Simulation summary

Within HSE06+D3(BJ), AgCNO (P2₁/m) is found to have an average volume per atom of 15.0 Å³ per atom. Measurements on it find a volume of 14.89 Å³/atom (diffraction).

Within GGA-PBEsol, LiNbO₆Sc₂ (R3) is found to have an average volume per atom of 11.4 Å³ per atom.